First-principles data

tetragonal CdHgMg₂S₄ in I4̄2m, tetragonal was studied in r2SCAN+rVV10, where its calculated Kane energy of the transition across the least direct gap equals 5.42 eV.
Ba3Mn2O8 in R-3m (gap: own, wavelength: 589, thickness: 500) was studied in r2SCAN+U with independent particles and r2SCAN+U's gap, where its spread of the onset of absorption between polarisations equals 0.08 eV, its absorption coefficient at 589 nm equals 0.00 per μm, its limiting solar efficiency of a film 500 nm thick equals 17.4 % and its electronic permittivity by independent particles equals 4.63.
trigonal ordered Ge₀.₅Si₀.₅O₂ in P3₁21, trigonal was studied in at 0 K, r2SCAN, where its largest clamped Pockels coefficient r equals 0.70 pm/V, its clamped n³r in the best direction equals 2.97 pm/V and its largest clamped n³r over the permittivity along the field equals 0.58 pm/V.
triclinic Ge₅K₂Ni₃O₁₄ in P1̄, triclinic was studied in r2SCAN+U, where its bulk modulus equals 93 GPa.
σ-Ni₂O₇P₂ in P2₁/c, monoclinic was studied in DFT-HSE06 (remark: without scattering by spins), where its lattice thermal conductivity along a at 300 K by the Boltzmann equation in HSE06 equals 2.87 W/(m K), its lattice thermal conductivity along b at 300 K by the Boltzmann equation in HSE06 equals 2.60 W/(m K), its lattice thermal conductivity along c at 300 K by the Boltzmann equation in HSE06 equals 2.38 W/(m K), its mean lattice thermal conductivity with one isotope of each element at 300 K by the Boltzmann equation in HSE06 equals 2.65 W/(m K) and its lattice thermal conductivity in its best direction at 300 K by the Boltzmann equation in HSE06 equals 3.03 W/(m K).
cubic Mn₂O₇Y₂ in Fd3̄m, cubic (temperature: 300, grain: 20, mass of: Y, mass: 20.0) was studied in Boltzmann equation in r2SCAN, with Y's mass set to 20, where its mean width of the phonons, as a share of their frequency, at 300 K by the Boltzmann equation in r2SCAN, with one element's mass changed equals 2.11 %, its share of the lattice thermal conductivity that is tunnelling between modes at 300 K by the Boltzmann equation in r2SCAN, with one element's mass changed equals 8.58 %, its share of the heat-carrying phonons' scattering that is by four-phonon collisions at 300 K by the Boltzmann equation in r2SCAN, with one element's mass changed equals 4.6 % and its free path beyond which half of the heat is carried at 300 K by the Boltzmann equation in r2SCAN, with one element's mass changed equals 45.2 nm.
Within Meep, on r2SCAN with the gap of G0W0 from r2SCAN, triclinic Bi₄O₁₁Ta₂ in P1̄, triclinic (gap: G0W0, wavelength: 532, pitch: 239, height: 266) is found to have an efficiency of a flat lens's zone at 532 nm of 50.1 %.
Within DFT-r2SCAN, hexagonal AlO₃Rh in P6₃/mmc, hexagonal is found to have a shear modulus of 116 GPa and a Young's modulus of 301 GPa.
Within r2SCAN+D4, monoclinic AsBi₃S₃ in P2₁/m, monoclinic is found to have a density of 6.93 g/cm³ and an energy above competing phases of 64 meV/atom.
rhombohedral In₃Mg₂Pd₃ in R3̄m, rhombohedral was studied in MS2, where its net moment equals 0.0 μB/atom.
monoclinic CuGaHg₂S₄ in Cm, monoclinic was studied in DFT-HSE06, where its volume equals 23 Å³/atom.
Within DFT-HSE06, monoclinic Be₂CaTe₃ in Cc, monoclinic is found to have a volume of 27 Å³/atom.
Within r2SCAN+rVV10, monoclinic AgPbS₃Sb in P2₁/c, monoclinic is found to have a net moment of 0.0 μB/atom.
Within r2SCAN, for the best-conducting or the mean polarisation, tetragonal AlBaFGe in P4/nmm, tetragonal is found to have an energy of the lowest plasmon for the best-conducting or the mean polarisation of 0.50 eV.
tetragonal AsCoNa in P4/nmm, tetragonal was studied in DFT (LDA), where its shear modulus equals 34 GPa and its Young's modulus equals 84 GPa.
Experimentally, CeO2 (Fm-3m) has a volume of 13.18 Å³/atom (298 K, diffraction). ceria (CeO₂) in Fm3̄m, cubic was studied in DFT-HSE06, where its volume equals 13 Å³/atom.
Within DFT-r2SCAN, the (10-10) surface of Nb3AlC2 in P63/mmc is found to have a surface energy of 2.1 J/m2.
the rhombohedral Ca₂Cu₁₅Li₂ (101̄4) surface in R3̄m, rhombohedral was studied in DFT-r2SCAN, where its surface energy equals 1.4 J/m2.
Within DFT-r2SCAN, monoclinic ordered Mg₀.₂₅Zn₀.₇₅O in Cm, monoclinic is found to have a shear modulus of 44 GPa and a Young's modulus of 120.5 GPa.
tetragonal BaGa₂Mg₂N₄ in P4/m, tetragonal was studied in DFT-HSE06, where its energy of formation equals -0.7 eV/atom.
Within a thermal average over PBEsol's bands (fitted to HSE06's), monoclinic As₃Be₂PSi₂ in C2, monoclinic is found to have an electrons' conductivity mass on HSE06's bands of 0.422 mₑ.
Within r2SCAN+U, orthorhombic Cr₂Mg₃O₇ in Cmc2₁, orthorhombic is found to have a calculated band gap of 0.9 eV.
Within r2SCAN+rVV10, hexagonal Ba₃N₂Sb₂Sr₃ in P6₃/mmc, hexagonal is found to have a density of 5.24 g/cm³, an energy above competing phases of 12 meV/atom and a cohesive energy of 3.91 eV/atom.
monoclinic BaCuF₇In in C2/c, monoclinic was studied in DFT-r2SCAN, where its density equals 5.23 g/cm³, its energy above competing phases equals 9 meV/atom and its cohesive energy equals 4.38 eV/atom.